1. NaCl-type ScSe: r2SCAN unit-cell parameter a 5.461 angstrom [observed: a = 5.437 Å (diffraction)]